{"compound": "tetragonal InN", "space_group": "P4_2/mnm, #136", "method": "r2SCAN", "calculated smallest direct gap [eV]": 0.145, "experimental value": "InN (P63mc): band gap = 0.7 eV (approximate)"}
{"compound": "monoclinic Tl3V2CrO6", "space_group": "C2/m, #12", "method": "PBE+U", "formation energy [eV/atom]": -1.77}
{"compound": "orthorhombic BeZnSeTe", "space_group": "Pmm2, #25", "method": "HSE06", "calculated band gap [eV]": 2.34}
{"compound": "tetragonal Sn2ZrPbO6", "space_group": "P4mm, #99", "system": "at p = 2.5 GPa", "method": "HSE12", "calculated band gap [eV]": 3.03}
{"compound": "rhombohedral CaCuAl4Ge2", "space_group": "R-3m, #166", "method": "r2SCAN", "density of states within about 0.2 eV of the Fermi level [states/eV per atom]": 0.194}
{"compound": "tetragonal Ti5Ta4Co", "space_group": "P4/mmm, #123", "method": "PBEsol", "volume [Å³/atom]": 16.1}
{"compound": "MgCu2GeTe4", "space_group": "Amm2", "method": "PBEsol+D3(BJ)", "calculated band gap [eV]": 0.00}
{"compound": "orthorhombic Mg2Pt2Ga", "space_group": "Immm, #71", "method": "PET-MAD-S 1.6 (machine-learned potential)", "bulk modulus [GPa]": 102}
{"compound": "monoclinic Ta2SnO6", "space_group": "C2/c, #15", "method": "MS0", "calculated smallest direct gap [eV]": 2.367}
{"compound": "monoclinic TaW2S4Se2", "space_group": "Cm, #8", "system": "sheared by +2.25% between the [100] and [010] axes", "method": "LDA", "density of states within about 0.2 eV of the Fermi level [states/eV per atom]": 0.351}
{"compound": "Rb3NbO4", "space_group": "I-42m", "system": "+4.5% biaxial strain in the (100) plane", "method": "PBEsol", "energy relative to the unstrained cell [meV/atom]": 10.10, "mean in-plane stress, positive in tension [GPa]": 1.508}
{"compound": "cubic ReSTe", "space_group": "F-43m, #216", "method": "r2SCAN", "lattice constant a [Å]": 10.14, "density [g/cm³]": 8.825, "mean distance to the nearest neighbour [Å]": 2.494, "shortest distance from Re to its first shell of neighbours [Å]": 2.331, "longest distance from Re to its first shell of neighbours [Å]": 2.331, "experimental value": "a = 10.044 Å (296 K, diffraction)"}
{"compound": "MnFe3Pt12", "space_group": "Im-3m", "method": "r2SCAN", "remark": "not the ground state", "bulk modulus [GPa]": 243}
{"compound": "rhombohedral CaSn4Se5", "space_group": "R-3m, #166", "system": "sheared by +1.2% between the [0001] and [11-20] axes", "method": "HSE06", "calculated band gap [eV]": 0.22}
{"compound": "tetragonal ThFe2Si2", "space_group": "I4/mmm, #139", "method": "PBEsol", "calculated band gap [eV]": 0.00}
{"compound": "Ni5AlSe2", "space_group": "I4/mmm", "system": "+1.5% biaxial strain in the (001) plane", "method": "TASK", "density of states within about 0.2 eV of the Fermi level [states/eV per atom]": 0.552}
{"compound": "tetragonal SrCu", "space_group": "I4/mmm, #139", "method": "PET-OMAD-S (machine-learned potential)", "energy relative to the P63/mmc structure [meV/atom]": 106.5}
{"compound": "tetragonal TiPd2", "space_group": "I4/mmm, #139", "system": "at p = 20 GPa", "method": "PET-OMAD-S (machine-learned potential)", "volume [Å³/atom]": 13.6}
{"compound": "MnGa2Al6", "space_group": "P-62m", "system": "+2% uniaxial strain along [0001]", "method": "r2SCAN+rVV10", "remark": "doubtful", "density of states within about 0.2 eV of the Fermi level [states/eV per atom]": 0.335}
{"compound": "tetragonal HfZrNb2Ga2", "space_group": "P4/nmm, #129", "method": "PBEsol", "formation energy [eV/atom]": -0.45}
{"compound": "AlBN2", "space_group": "P-4m2", "system": "+3% biaxial strain in the (110) plane", "method": "GW (G0W0 from PBE)", "calculated band gap [eV]": 3.77}
{"compound": "tetragonal CO2", "space_group": "P4_2/mnm, #136", "system": "at p = 1 GPa", "method": "r2SCAN+D3(BJ)", "remark": "without LO-TO splitting", "highest zone-center phonon frequency [cm-1]": 2373, "experimental value": "CO2 (alpha-CO2 (cubic), Pa-3): highest zone-centre phonon = 2344 cm⁻¹ (film, 65 K, infrared transmission spectroscopy)"}
{"compound": "fcc Cu", "system": "uniaxial [001] strain of -1.5%", "method": "EAM (force field)", "volume [Å³/atom]": 11.8, "experimental value": "unstrained Cu (Fm-3m): volume = 11.49 Å³/atom (180 K, diffraction)"}
{"compound": "hexagonal GeC", "space_group": "P6_3/mmc, #194", "system": "uniaxial [0001] strain of -3.6%", "method": "r2SCAN+rVV10", "volume [Å³/atom]": 15.5}